crystal  symmetry  case  method  remark  result  experiment
PdNiF6  No. 148  ↑↑↓↓  r2SCAN0  -  magnetic moment 0.00 Bohr magnetons per atom  PdNiF6 (LiSbF6 type, R-3): saturation moment per atom = 0.177 μB (4.2 K, magnetization vs 1/H)
SrCd5P4  P-3m1  -  SOGGA  -  enthalpy of formation -0.25 eV/atom  -
W2B3  No. 44  +1% equibiaxial strain in (100)  vdW-DF-C09  -  D(E) averaged from about 0.2 eV below to about 0.2 eV above EF 0.271 states/eV per atom  -
Au2N4TeSe  No. 2  P-1 chemical order, 100% hetero-pairs  rev-vdW-DF2  doubtful  electron effective mass m* 0.82 m0  -
K2AuCuSe2  No. 12  -  PBEsol  -  electron effective mass m* 0.33 m0  -
Sc4SnSiS2  No. 119  -  r2SCAN  -  enthalpy of formation -1.37 eV/atom  -
MgTaAg6  No. 123  -  SevenNet-0 (machine-learned potential)  -  enthalpy of formation 0.12 eV/atom  -
YSc2InC  No. 123  -  MACE-MPA-0 (machine-learned potential)  -  lowest zone-centre optic mode frequency (negative when imaginary) 92.97 cm^-1  -
Cr3S4  R-3  -  r2SCAN  -  volume per atom 16.1 A^3/atom  Cr3S4 (C2/m): volume = 15.71 Å³/atom (diffraction)
Cr3NbTi2N6  P3m1  -  PET-OMat-S (machine-learned potential)  without LO-TO splitting  ω_max(Γ) 568 cm^-1  -
Ba2Pt2Pd2P3  I-4m2  -  HSE12s  -  volume per atom 20.1 A^3/atom  -
CoPdZrSi2  No. 5  -  HSE06  doubtful: it includes the strain energy of another functional's geometry  energy relative to the I-4m2 ordering -37.22 meV/atom  -
pentaerythritol (C5H12O4)  -  -  rVV10  -  computed min. direct gap 4.980 eV  -
FeZn6Ga6  C2/m  -  PBEsol  -  volume per atom 15.1 A^3/atom  -
Ag  No. 229  at 10 GPa  PBEsol  -  D(E) averaged from about 0.2 eV below to about 0.2 eV above EF 0.264 states/eV per atom; mean carrier speed at the Fermi energy 14.14 10⁵ m/s  -
MnFeS2  No. 115  (001) in-plane biaxial strain of -1.5%, no out-of-plane cell relaxation  rev-vdW-DF2  not the ground state; doubtful: a reported test of magnetic order or of stability may not show what is said of it  magnetic moment 0.32 Bohr magnetons per atom  -
GeSe2  No. 122  at 2 GPa  mBJ  -  reciprocal of the direction-averaged inverse hole effective mass 0.545 m0  -
PdAu4Ag3  I4/mmm  -  optB88-vdW  -  D(E) averaged from about 0.2 eV below to about 0.2 eV above EF 0.318 states/eV per atom  -
In4SeS2  No. 166  in the unit cell of Bi4SeS2  LDA  -  D(E) averaged from about 0.2 eV below to about 0.2 eV above EF 0.345 states/eV per atom  -
C3IN  No. 11  at 3 GPa  DD-r2SCANH  -  computed energy band gap 4.27 eV  -
MoMnCrO6  P312  -  MACE-MPA-0 (machine-learned potential)  not the ground state  volume per atom 10.6 A^3/atom  -
Hf2GeSiO8  I-4  +1% biaxial strain in the (001) plane  SevenNet-0 (machine-learned potential)  -  energy relative to the unstrained structure 2.844 meV/atom; half-trace of the in-plane stress tensor (compression negative) 4.420 GPa  -
In3AlGa2P3Sb3  P31c  -  r2SCAN  -  volume per atom 27.3 A^3/atom  -
Mn2FeCoC4  I-4  -  PBEsol  -  volume per atom 9.5 A^3/atom  -